DFT results

Al1 B4 H20 N1 (space group Fddd) was studied in r2SCAN+rVV10 shifted to the HSE06 gap, where its static index of refraction (electronic only) equals 1.57, its optical permittivity ε_opt equals 2.46, its n(589 nm) equals 1.58, its long-wavelength Δn equals 0.034, its 589 nm birefringence equals 0.037 and its Abbe coefficient equals 52.

Within r2SCAN+rVV10, As2 F12 Zn1 (space group P-1) is found to have a mdh* of 14 m_0, an effective density of states in the valence band at 300 K of 1.3e+21 cm^-3 and a splitting of the top two valence bands of 0.01 eV.

Within r²SCAN, Y2NiGa10 intermetallic (space group I4/mmm) is found to have a distance between nearest gallium atoms of 2.38 Å, a NN Ni–Ga separation of 2.47 Å and a NN Y–Ga separation of 3.13 Å.

BiInSe2 (space group R-3m) was studied in r2SCAN+rVV10, where its formation energy per atom equals -0.43 eV per atom.

Ra3Mo2O6N2 (space group R-3m) was studied in r²SCAN, where its hole eff. mass (ab plane) equals 14 m_0 and its effective mass of holes in the c direction equals 3.1 m_0.

Within r²SCAN, Y2Pt5Ga4 intermetallic (space group Fmmm) is found to have a rigidity modulus of 53.1 GPa, a modulus of elasticity of 142 GPa, a Poisson coefficient of 0.33, a crystal density of 11.7 g cm⁻³, a bulk modulus of 141 GPa and an elastic anisotropy (universal index) of 0.33.

Within HSE06, Ni2CoNpO8 (nickel cobalt neptunium oxide) (space group Cmmm) is found to have a magnitude of the largest Ni magnetic moment within atomic spheres of 1.78 Bohr magnetons, a magnitude of the largest O magnetic moment within atomic spheres of 0.74 Bohr magnetons and a magnitude of the largest Co magnetic moment within atomic spheres of 0.21 Bohr magnetons.

Within r²SCAN, Cs2MgSn intermetallic (space group Cmcm) is found to have a NN Mg–Sn separation of 2.78 Å and a distance between nearest cesium atoms of 4.08 Å.

C5H13NO (space group P212121) was studied in r2SCAN+rVV10, where its mean Bader charge on carbon atoms equals 0.19 e, its mean Bader charge on hydrogen atoms equals 0.11 e, its mean Bader charge on oxygen atoms equals -1.21 e and its mean Bader charge on nitrogen atoms equals -1.15 e.

Within r²SCAN, Y2Fe6Ge3 (yttrium iron germanide) (space group P-62m) is found to have an unscreened plasma frequency of 1.93 eV, a √⟨v_F²⟩ of 2.06 ×10⁵ m/s, a ρλ of 29.5 ×10⁻¹⁶ Ω m², a plasma frequency along the direction where it is lowest of 1.65 eV, a plasma frequency along the direction where it is highest of 2.40 eV and a figure of merit ρλ along the optimal transport axis of 19.6 ×10⁻¹⁶ Ω m².

Within r²SCAN, Ba2Sr3Si7 (barium strontium silicide) (space group P-62m) (remark: metallic, and in good metals electrons carry most of the heat) is found to have a B/G ratio of 1.53, a longitudinal elastic wave velocity (vl) of 4.96 km/s, a S-wave velocity VS of 2.93 km/s, an average sound velocity of 3.25 km/s, a Debye characteristic temperature of 324 K and a theoretical minimum κL of 0.68 W/mK.

Within r²SCAN, Mn3FeP4 (manganese iron phosphide) (space group Pm) is found to have a formation energy per atom of -0.53 eV per atom.

Ca2MgGaN (space group P4/mmm) was studied in r²SCAN, where its 3d-projected local density of states at the Fermi level per eV per calcium atom equals 0.37, its 4s-projected local density of states at the Fermi level per eV per gallium atom equals 0.016, its 4p-projected local density of states at the Fermi level per eV per gallium atom equals 1.47 and its 2p-projected local density of states at the Fermi level per eV per nitrogen atom equals 0.39.

C5H5NOS (space group Pna21) was studied in r2SCAN+rVV10, where its mean C Bader volume equals 9.2 Å3, its mean H Bader volume equals 5.8 Å3, its mean O Bader volume equals 18.3 Å3, its mean N Bader volume equals 16.1 Å3 and its mean S Bader volume equals 23.8 Å3.

Sr3Ti2TaO9 (strontium titanium tantalum oxide) (space group P-3m1) was studied in r2SCAN+U, where its mean Sr Bader volume equals 15.9 Å3, its mean Ti Bader volume equals 7.0 Å3, its mean Ta Bader volume equals 8.8 Å3 and its mean O Bader volume equals 12.9 Å3.

Within r2SCAN+U+rVV10, TiH2Cl3 (space group P63/mmc) is found to have a distance between nearest hydrogen atoms of 0.74 Å and a NN Ti–Cl separation of 2.42 Å.

As measured, C2H7N3O3 (Pna21) has a volume of 8.51 Å³/atom (295 K, diffraction). C2H7N3O3 (space group Pna21) was studied in r2SCAN+rVV10, where its mean atomic volume equals 8.0 Å³/atom.

Within r²SCAN, As2 N2 Pu3 (space group C2/m) is found to have a magnitude of the N spin magnetic moment with spin-orbit coupling of 0.24 Bohr magnetons.

Within r²SCAN, BaAg2AuZn (space group Imm2) is found to have a Zn 3d orbital occupancy per atom of 10 and a centre of gravity of the occupied Zn 3d states with respect to the Fermi energy of -7.50 eV.

Within r2SCAN with spin–orbit coupling, Sc2UO6 (space group P42/mnm) is found to have a valence-band spin splitting of 0.00 meV, a valence-band spin-splitting coefficient α of 0.00 eV Å, a conduction-electron spin splitting of 0.00 meV and a linear spin-splitting coefficient of the conduction band of 0.00 eV Å.

Within HSE06, Ni6 O24 P7 (space group P21/m) is found to have a calculated band gap of 0.00 eV.

C7H12N2O3 (space group P-1) was studied in r2SCAN+rVV10, where its NN H–O separation equals 1.01 Å, its NN C–H separation equals 1.08 Å, its NN C–O separation equals 1.25 Å and its NN C–N separation equals 1.33 Å.

Within r²SCAN, SmNi2Sb2 (samarium nickel antimonide) (space group P4/nmm) is found to have a reflectivity at 450 nm of 47 %, a reflectivity at 550 nm of 51 %, a reflectivity at 633 nm of 53 % and a reflectivity at 650 nm of 53 %.

Ta6CoAl2 intermetallic (space group P-62m) was studied in r²SCAN, where its mean atomic volume equals 16.6 Å³/atom.

SrZn6 intermetallic (space group Pnma) was studied in r²SCAN, where its unscreened plasma frequency equals 3.49 eV, its √⟨v_F²⟩ equals 5.58 ×10⁵ m/s, its ρλ equals 24.8 ×10⁻¹⁶ Ω m², its plasma frequency along the direction where it is lowest equals 2.69 eV, its plasma frequency along the direction where it is highest equals 3.84 eV and its figure of merit ρλ along the optimal transport axis equals 20.3 ×10⁻¹⁶ Ω m².

Within r²SCAN, CoCuZnGa intermetallic (space group P4mm) is found to have a NN Co–Ga separation of 2.45 Å, a NN Co–Zn separation of 2.52 Å and a NN Cu–Zn separation of 2.54 Å.

La12MgAl3 intermetallic (space group P4/mmm) was studied in r²SCAN, where its mean Bader charge on lanthanum atoms equals 0.45 e, its mean Bader charge on magnesium atoms equals -0.59 e and its mean Bader charge on aluminum atoms equals -1.58 e.

Ga1 N2 S1 V4 (space group P-6m2) was studied in r²SCAN, where its unscreened plasma frequency equals 2.08 eV, its √⟨v_F²⟩ equals 1.58 ×10⁵ m/s, its ρλ equals 21.3 ×10⁻¹⁶ Ω m², its plasma frequency along the direction where it is lowest equals 0.63 eV, its plasma frequency along the direction where it is highest equals 2.50 eV and its figure of merit ρλ along the optimal transport axis equals 14.5 ×10⁻¹⁶ Ω m².

Within r2SCAN+U+rVV10, Fe2SnI8 (space group C2/m) is found to have a paramagnetic Curie temperature θp of -149 K.

Within r²SCAN, ScCu4ZnGa2 (space group R-3m) is found to have a position of the reflectivity dip of 500 nm and a R_min at the reflectivity dip of 49 %.

Ti4O (titanium oxide) (space group Pmmm) was studied in r²SCAN, where its mean atomic volume equals 14.1 Å³/atom.

CsPaI6 (cesium protactinium iodide) (space group R-3m) was studied in r2SCAN+rVV10, where its calculated minimum direct band gap equals 1.25 eV and its calculated band gap including spin-orbit coupling equals 1.09 eV.